Bi2OS2 in P4/nmm, carriers: holes
functional: PBEsol, with the gap widened to HSE06's
optical dielectric constant ε_∞ with the gap opened to match HSE06: 14.7
static dielectric constant with the band gap corrected to the HSE06 value: 145.2

Na6CaLaTe2 in P4/nmm
functional: r2SCAN
optical transmission window width above the lowest-energy plasmon: 0.44 eV
hyperbolic bandwidth: 0.00 eV
chroma C*: 41
lightness L*: 86
CIELAB a*: -13
CIELAB b*: 39

Ag5Ni2V3O12 in C2
functional: r2SCAN+U
formation energy from the elements: -1.39 eV per atom

ZrSn2O6 in P-31m
functional: r2SCAN
density: 6.41 g/cm³
formation energy with respect to competing phases: 99 meV per atom
cohesive energy (E_coh): 5.64 eV per atom

Lu4C3 in I-43d
functional: r2SCAN
density: 11.07 g/cm³
formation energy with respect to competing phases: -1 meV per atom
cohesive energy (E_coh): 6.20 eV per atom

CsCu2AsO4 in I-42d
functional: r2SCAN+U
net spin moment: 0.00 μB/atom

TiTaB2 in Pmc21, (102) surface
functional: r2SCAN
surface energy: 3.26 J/m²

Hf6Te2S in P-3m1
functional: a learned potential, on a structure that the potential relaxed and DFT didn't
volume of the MLFF-optimized structure without DFT optimization: 21.94 Å³ per atom
MLIP formation energy (MLIP-relaxed structure, no DFT relaxation): -0.700 eV per atom
ML-potential decomposition energy (negative if stable, structure relaxed by the potential and not by DFT): 116 meV per atom

Pd3TeSe3 in R3m
functional: rev-vdW-DF2
net spin moment: 0.00 μB/atom

La3ThSi8 in P6/mmm
functional: r2SCAN
formation energy from the elements: -0.66 eV per atom

CdV4O11 in C2/m
functional: HSE06
BTE-calculated κ_latt in the direction of easiest heat flow at 300 K (DFT-HSE06): 2.88 W/(m·K)

ScNb3N3 in Pm-3m
functional: r2SCAN
shear modulus of elasticity: 165 GPa
Young's modulus E: 411 GPa

Cr2Mn6Cu3Al8Si10 in I4/mmm
functional: r2SCAN
net spin moment: 0.00 μB/atom

perovskite SrFeO3
functional: r2SCAN
compression modulus: 156 GPa
observed: bulk modulus = 146 GPa

BaCeN2 in R-3m, start: r²SCAN, carriers: electrons
functional: G0W0 from r2SCAN, with spin-orbit coupling where it matters, at 300 K
n-type DOS effective mass m_d* at the G₀W₀ level: 0.68 m_0

TiW3O8 in Pm, temperature: 300, grain: 50, mass of: Ti, mass: 183.8
functional: Boltzmann equation in r2SCAN+U, with Ti's mass set to 183.8
r2SCAN+U Boltzmann-transport lattice thermal conductivity κ_lat at 300 K, averaged over x, y and z, with the mass of one element artificially changed: 6.71 W/(m·K)
maximum directional κ_lat at T = 300 K from the phonon BTE with r²SCAN+U force constants and an artificial mass for one element: 7.35 W/(m·K)
lattice thermal conductivity along the least conductive direction at 300 K (BTE, r2SCAN+U, atomic mass of one element modified): 6.01 W/(m·K)
ratio of highest to lowest directional lattice thermal conductivity at 300 K from the Boltzmann transport equation with r2SCAN+U and a modified atomic mass for one element: 1.22
mean lattice thermal conductivity κ_l at 300 K with all elements monoisotopic and one assigned a different mass (Boltzmann transport, r2SCAN with a Hubbard U): 6.77 W/(m·K)
average phonon linewidth-to-frequency ratio at 300 K from the r2SCAN+U Boltzmann transport equation with the mass of one element modified: 1.12 %